Simulation summary

formula & space group & case & method & remark & result & experiment \\
\hline
ordered CdSe0.25S0.75 & Pmn21, #31 & selenium monovacancy & r2SCAN+rVV10 with HSE06 band edges & further charges may be stable & (+2/0) level relative to the valence band maximum 1.10 eV; (+2/0) level's depth below the conduction band minimum 0.94 eV & - \\
In4LaNi & Cmcm, #63 & neutral indium monovacancy, 4a position, fractional coordinates 0, 0, 0, indium-rich environment & r2SCAN & - & unrelaxed E_form 1.18 eV; change in total magnetization 0.0 μB & - \\
δ′-Al3Li & - & (100) facet, half a plane of LiAl termination above 2 Al & r2SCAN & - & outward displacement of the outermost Li atoms relative to the slab centre 0.06 angstrom; outward displacement of the outermost Al atoms relative to the slab centre -0.19 angstrom & - \\
YVO4 & I41/amd & O vacancy, in the growth that favours it most & r2SCAN with HSE06 band edges & further charges may be stable & defect formation energy of the +2 charge state for EF at the valence band edge -4.06 eV; defect formation energy of the +1 charge state for EF at the valence band edge -1.19 eV; defect formation energy of the 0 charge state for EF at the valence band edge 2.38 eV & - \\
L12 AlNi3 & - & (110) facet, 2 Ni termination above NiAl & r2SCAN & - & electron work function 4.3 eV & - \\
RhSb2 & P21/c, #14 & tin dopant on an antimony site, site multiplicity 4, Wyckoff letter e, coordinates 0.16 0.14 0.83 & r2SCAN with HSE06 band edges & - & (0/-1) level relative to the valence band maximum 0.00 eV; (0/-1) level's depth below the conduction band minimum 0.11 eV & - \\
bixbyite In2O3 & - & hafnium dopant on an indium site neighboring a germanium dopant on an indium site & PBE0 & - & association energy (> 0 is attractive) for (Ge_In–Hf_In) (q = +2) formed from Ge_In (q = +1) + Hf_In (q = +1) -0.30 eV & - \\
Zr4SiC3 & P63/mmc & (10-12) surface, ending in half a plane of Zr over C, Si, half a plane of Zr, ZrC, half a plane of Zr, Zr, 2 C, C, Si, Zr, half a plane of Zr and ZrC & r2SCAN & - & surface energy per unit area 2.3 J/m^2 & - \\
alpha-Al2O3 & - & zirconium dopant on an aluminum site neighboring a fluorine dopant on an oxygen site & HSE06 & some electrons of F_O–Zr_Al(-3) may be the host's own & association energy (> 0 is attractive) for n-type limit, EF = Ec 2.76 eV & - \\
Ag3O4Ta & C2/c, #15 & neutral tantalum monovacancy, μ_Ta at the Ta-rich limit & r2SCAN & - & unrelaxed E_form 15.78 eV; change in total magnetization 1 μB & - \\
PrTe2Tl & R-3m, #166 & (10-110) facet, Te termination above TlPr & r2SCAN+rVV10 & - & outward displacement of the outermost Te atoms relative to the slab centre -0.05 angstrom & - \\
B2CIr2La & I4/mmm, #139 & (110) facet, LaB2C termination above 2 Ir & r2SCAN & - & electron work function 3.1 eV & - \\
PbSnTe2 & P4/mmm & (100) surface, ending in half a plane of SnTe over PbTe, from the bulk band edges & r2SCAN+rVV10 & - & electron affinity χ 4.0 eV & - \\
Ge3Mo5 & I4/mcm, #140 & (100) facet, Mo termination above Ge & r2SCAN & - & surface energy per unit area 1.7 J/m^2 & - \\
GaAs0.927N0.073 & F-43m & random alloy & HSE06 & - & bandgap calculated with spin–orbit coupling (SOC) 0.76 eV; calculated bowing parameter b of the energy gap 9.29 eV; SOC-corrected bandgap bowing parameter 9.23 eV & - \\
Cs2TlBr5 & Pnma & (100) surface, ending in Cs over 3 Br, from the bulk band edges & HSE06 & - & ionisation energy 6.4 eV & - \\
CdTe & - & arsenic–vacancy pair moving on the tellurium sublattice, 1+ charge state & r2SCAN & - & migration barrier for 3D percolation 1.58 eV; highest saddle-point energy for solute jumps 1.58 eV & - \\
AlHfPt & P-62m, #189 & (10-10) facet, Hf termination above Pt & r2SCAN & - & surface energy per unit area 2.2 J/m^2 & - \\
AgGaS4Si & I-4, #82 & tin dopant on a gallium site & r2SCAN with HSE06 band edges & - & (+1/0) level relative to the valence band maximum 2.08 eV; (+1/0) level's depth below the conduction band minimum 1.48 eV; (0/-1) level relative to the valence band maximum 2.22 eV; (0/-1) level's depth below the conduction band minimum 1.33 eV & - \\
Ba2In3Rh2 & C2/m, #12 & (001) facet, Rh termination above Ba and, on the other side, In termination above Rh & r2SCAN & - & mean E_surf 0.79 J/m^2; average of the principal surface stresses (mean of both faces, tension positive) 0.3 N/m & - \\
PbFCl-type ClOPr & P4/nmm, #129 & (001) facet, Cl termination above Pr, from the bulk band edges & HSE06 & 4f levels left out & electron affinity χ 2.1 eV & - \\
MoO8V2 & C2/m, #12 & - & r2SCAN & - & formation energy from the elements -2.3 eV atom⁻¹ & - \\
Sb4Ta5 & I4/m, #87 & (310) facet, Sb (out of TaSb) termination above Ta, Sb, Ta (out of TaSb) and Ta & r2SCAN & - & outward displacement of the outermost Sb atoms relative to the slab centre 0.31 angstrom & - \\
β-Ga2O3 & C2/m & C on O's site next to interstitial Ga & HSE06 & C_O–Ga_i(+7) may not be converged; C_O–Ga_i(+6) may not be converged & (+7/+6) level relative to the valence band maximum 1.56 eV; (+7/+6) level's depth below the conduction band minimum 2.63 eV & - \\
Cu2Ga2STe3 & C2, #5 & magnesium dopant on a copper site, Δμ at the growth limit of lowest defect ΔHf & r2SCAN+rVV10 with HSE06 band edges & - & defect formation energy of the +1 charge state for EF at the valence band edge 0.39 eV; defect formation energy of the 0 charge state for EF at the valence band edge 1.86 eV; defect formation energy of the -1 charge state for EF at the valence band edge 3.62 eV & - \\
CoSe & P-3m1, #164 & - & r2SCAN+rVV10 & - & volume per atom 21 Å³/atom & CoSe (P63/mmc): volume = 15.12 Å³/atom (diffraction) \\
BiSb3Te6 & Cm & Sb vacancy, site 2a at 0.19 0 0.4 & r2SCAN+rVV10 with HSE06 band edges & - & (0/-1) level relative to the valence band maximum 0.00 eV; (0/-1) level's depth below the conduction band minimum 0.52 eV; (-1/-2) level relative to the valence band maximum 0.00 eV; (-1/-2) level's depth below the conduction band minimum 0.51 eV; (-2/-3) level relative to the valence band maximum 0.01 eV; (-2/-3) level's depth below the conduction band minimum 0.51 eV & - \\
C12H24MgO2 & P-1, #2 & (111) facet, H (out of H6C3) termination above H, H2C (out of H8C5), H6C4 (out of H8C5), H, H5C3 (out of H6C3) and HO, from the bulk band edges & r2SCAN+rVV10 & - & electron affinity χ 0.0 eV & - \\
Pu3Si2 & P21/c & (10-1) surface, ending in Pu over Pu and 2 Si & r2SCAN & - & outward displacement of the outermost Pu atoms relative to the slab centre -0.22 angstrom & - \\
ErKO2 & R-3m, #166 & potassium-on-erbium antisite & r2SCAN with HSE06 band edges & further charges may be stable & zero-phonon line (ZPL) for electron capture at q = -1 3.86 eV; Franck–Condon relaxation energy on electron trapping by the -1 charge state 1.08 eV; mean phonon energy ħω for electron capture at q = -1 40 meV; lower bound to the Huang-Rhys S factor for electron capture at a centre in charge state -1 27.3; classical nonradiative multiphonon (NMP) barrier for electron capture in charge state -1 1.78 eV; peak photon energy emitted if electron capture by the -1 charge state is radiative 2.78 eV & - \\
Bi2MnTe4 & R-3m & - & r2SCAN+rVV10 & - & formation energy from the elements -0.3 eV atom⁻¹ & - \\
wurtzite ZnO & P63mc & Cu on Zn's site next to Sn on Zn's site & HSE06 & at or just beyond a band edge in HSE06 & (+1/0) level relative to the valence band maximum 2.81 eV; (+1/0) level's depth below the conduction band minimum -0.28 eV & - \\